Simulation summary

[HSE06+BSE] LuOF (space group R-3m), on the lattice of TbOF (remark: doubtful): binding energy of the first direct exciton = 0.740 eV, index of refraction at 589 nm (excitons included) = 1.885
[rVV10] Ba2IrO4 (barium iridium oxide) (space group I4/mmm), -0.8% (100) biaxial strain: near-Fermi-level density of states (DOS, window half-width ≈ 0.2 eV) = 0.526 states/eV per atom
[r²SCAN] ordered LaAs0.8Sb0.2 (space group Immm): near-Fermi-level density of states (DOS, window half-width ≈ 0.2 eV) = 0.051 states/eV per atom
[GGA-PBEsol] H8 Mn3 O12 P2 (space group P2_1/c) (remark: not the ground state): B0 = 65 GPa
[HSE] BaSrRhH5 (barium strontium rhodium hydride) (space group Imm2), +2.4% strain applied along the [100] axis (remark: doubtful: the k-points may have missed a band edge, or a crossing of bands): calculated bandgap energy = 0.99 eV
[vdW-DF-cx] C32H22Br2O2 (space group P-1), at p = 2 GPa (remark: doubtful): mh* (harmonic average over directions) = 1.137 m0
[MACE-MPA-0 (machine-learned potential)] Rb2ScRuO6 (rubidium scandium ruthenium oxide) (space group Fm-3m): longitudinal wave speed cL in a polycrystal = 6.492 km/s, shear sound speed (polycrystalline) = 3.633 km/s, elastic Debye temperature θD = 504.5 K
[r²SCAN] C1 Cu3 S4 (space group I-42m), -1% strain applied along the [001] axis: energy relative to the unstrained structure = 0.333 meV/atom, uniaxial stress (tension positive) = -0.756 GPa
[MS0] B1 Cu1 Ge1 S4 (space group I-4) (remark: doubtful): mh* (harmonic average over directions) = 2.152 m0
[PBEsol+DMFT] Co7PtNi2 (space group P3m1): largest long-lived d-shell local moment in the paramagnetic state = 1.061 μ_B, maximum instantaneous local moment of a d shell = 1.711 μ_B, quasi-particle mass in units of the bare band mass = 2.441
[r²SCAN] TaMnPd6 intermetallic (space group P4/mmm): atomic volume = 15.1 Å³/atom
[HSE06+D3] Xe (space group Im-3m): calculated bandgap energy = 7.38 eV; vs observed: Xe (solid, Fm-3m): band gap 9.28 eV (exciton absorption spectrum)
[PET-OMAD-S (machine-learned potential)] C2 N2 Ta1 Ti3 (space group R-3m): atomic volume = 9.9 Å³/atom
[GGA-PBEsol] MoCo2Pt intermetallic (space group I4/mmm), at p = 7.5 GPa: atomic volume = 12.3 Å³/atom
[rSCAN] SrNb2Se6 (strontium niobium selenide) (space group P-31m) (remark: doubtful): electron band mass = 1.10 m0
[r²SCAN] F1 Mg6 N1 Si1 Sn1 (space group F-43m): atomic volume = 16.4 Å³/atom
[GGA-PBEsol] ZrRhGa intermetallic (space group P-6m2): atomic volume = 16.4 Å³/atom
[GW (G₀W₀@r2SCAN)] C8H18N2O4 (space group C2/m), at p = 2 GPa: calculated min. direct gap = 8.083 eV
[LAK] As1 Br2 Cl1 Sr3 (space group P4/mmm), +0.5% (001) biaxial strain: atomic volume = 34.9 Å³/atom
[PET-OMat-S (machine-learned potential)] As1 Ga3 P1 Sb1 (space group P3m1): second-order elastic constant C44 = 31.34 GPa, Poisson's ratio (Voigt–Reuss–Hill average) = 0.246, Vickers hardness predicted by an empirical model = 5.085 GPa, longitudinal wave speed cL in a polycrystal = 4.531 km/s, shear sound speed (polycrystalline) = 2.630 km/s, elastic Debye temperature θD = 297.8 K
[GGA-PBEsol] Li2AuSb (space group F-43m), -0.75% uniaxial strain along [110]: calculated bandgap energy = 0.00 eV
[r²SCAN] VAu2 intermetallic (space group P6/mmm), same cell size and shape as NbAu2: calculated bandgap energy = 0.00 eV
[r²SCAN] In1 Sb1 Te1 Zn1 (space group R3m): ΔEf = -0.36 eV/atom
[HSE06+D3] C6H18AlCl3N2 (space group Pnma), +2% strain applied along the [100] axis: unit-cell parameter a = 9.625 Å, b lattice parameter = 9.808 Å, cell parameter along the c axis = 12.76 Å, mass density = 1.387 g/cm^3, mean distance to the closest neighbouring atom = 1.259 Å, smallest first-neighbour distance of aluminum = 2.167 Å; vs observed: C6H18AlCl3N2 (Pnma): a = 9.645, b = 9.994, c = 12.918 Å (203 K, diffraction, on the paper's own axes)